Calculated properties

formula	space group	theory	remark	computed band gap [eV]	observed
Pa3GeSe2	Immm, #71	r2SCAN+D4	-	0.0	-
AlGeS3	R-3, #148	hybrid DFT (HSE06)	-	2.8	-
antifluorite Mg2Sn	-	hybrid DFT (HSE06)	-	0.2	band gap 0.35 eV (an indirect gap, extrapolated to 0 K)
KTh2(AsO4)3	C2/c	hybrid DFT (HSE06)	-	6.2	-
Al2Si2O7	C2/c, #15	hybrid DFT (HSE06)	-	7.2	-
MgRuO2(OH)2	P6_3/m, #176	hybrid DFT (HSE06)	-	1.7	-
RbNaSn2O2F6	Pnma, #62	hybrid DFT (HSE06)	-	4.8	-
ZrMo2O8	P4/nnc, #126	hybrid DFT (HSE06)	-	4.3	-
α-ZrW2O8	-	G0W0 with spin-orbit coupling	-	6.0	band gap 4.0 eV (powder)
BSe	R3m	HSE06+D3	-	2.4	-
CdZn2F6	Pbcn	hybrid DFT (HSE06)	-	5.8	-
NaBiNiTeO6	Pc, #7	hybrid DFT (HSE06)	-	3.8	-
Ti4PdZnGa10	Pmmm	DFT (r2SCAN)	-	0.0	-
Sr3CdSn12O16	P3	hybrid DFT (HSE06)	-	2.4	-
Cu3PSe3S	Cm, #8	an optimally tuned hybrid with spin-orbit coupling	-	1.1	-
half-Heusler ZrCoSb	-	hybrid DFT (HSE06)	-	1.6	-
AgMgBeAlTe4	I-4, #82	r2SCAN+rVV10	-	2.4	-
Fe2Co6Al17Ge3	Amm2, #38	DFT (r2SCAN)	-	0.0	-
Cs4NaSnWO3F9	Pm, #6	hybrid DFT (HSE06)	-	5.6	-
CsMg4P3	P4/mmm, #123	hybrid DFT (HSE06)	-	2.0	-
LiCa7Te8F48	I4mm, #107	r2SCAN0	-	3.0	-
SrAl2Te4	I422, #97	DD-r2SCANH with spin-orbit coupling	-	2.4	-
Zn2SnSiAs4	I-4, #82	r2SCANh	-	1.5	-
Tb2Se3	Fddd	hybrid DFT (HSE06)	4f levels left out	2.0	-
Li6InN3	P6_3/m, #176	DFT (r2SCAN)	-	0.9	-
Ru4SeS7	Pm, #6	hybrid DFT (HSE06)	-	1.6	-
LaHf2N3	P6_3/mmc, #194	DFT (r2SCAN)	-	0.0	-
Mn3Pd	Pm-3n, #223	DFT (r2SCAN)	-	0.0	-
MgNb2O6	C2/c, #15	hybrid DFT (HSE06)	-	3.7	MgNb2O6 (Pbcn): optical gap 4.2 eV (single crystal, 15 K, optical absorption edge)
Y18FeMo5O36	P-3, #147	r2SCAN+U	-	1.8	-
LiMg2GaTe4	I-4, #82	hybrid DFT (HSE06)	-	2.5	-
Hg3Ge20Si3	Pm-3n	hybrid DFT (HSE06)	-	1.2	-